Calculated properties

HSE06 run on ordered AlP0.8As0.2 in R-3m finished: density of states within about 0.2 eV of the Fermi energy = 0.201 states/eV per atom
r2SCAN run on PtAuPb2 in P-3m1 finished: lattice parameter a = 4.491 Å, lattice parameter c = 5.506 Å, ρ_calc = 13.92 g/cm^3, average nearest-neighbor distance = 2.818 Å, shortest interatomic distance involving Au = 2.753 Å
r2SCAN run on U2Cu4As5 in I4/mmm finished: heat of formation = -0.51 eV atom⁻¹
r2SCAN run on LaYO2Te in I4mm, -1.6% biaxial strain in the (001) plane finished: harmonic mean of the directional hole effective masses = 0.479 m0, total energy per atom referenced to zero strain = 6.410 meV per atom, direction-averaged in-plane stress σip (positive for tension) = -3.158 GPa
r2SCAN run on ordered Pd2Al1.5Ga1.5 in Pc finished: average volume per atom = 16.0 A^3/atom
PBEsol run on Ta5Re3 in P4/mmm finished: average volume per atom = 16.3 A^3/atom
HSE06@PBE run on Hf3Si3N8 in C2 finished: calculated E_gap = 3.06 eV
r2SCAN run on MnFePtNi5 in Amm2 finished: longitudinal wave velocity of the polycrystalline aggregate = 5.617 km s⁻¹, polycrystalline shear wave velocity = 3.063 km s⁻¹, θD from elastic constants = 447.5 K
MS0 run on Sn2PSe2 in R-3m, +0.8% uniaxial strain along [11-20] finished: calculated E_gap = 0.00 eV
DD-PBE0 run on Mg2ZnHgSe4 in Cm, +2% [100] uniaxial strain finished: calculated E_gap = 1.86 eV
bond-order (force field) run on SC16 GaAs in Pa-3, +1.6% biaxial strain in the (001) plane finished: average volume per atom = 20.9 A^3/atom [measured: unstrained GaAs (F-43m): volume 22.59 Å³/atom (diffraction)]
sX-LDA run on graphitic zinc monoxide finished: calculated E_gap = 2.83 eV [measured: ZnO (phase not stated): band gap 3.2 eV (near room temperature)]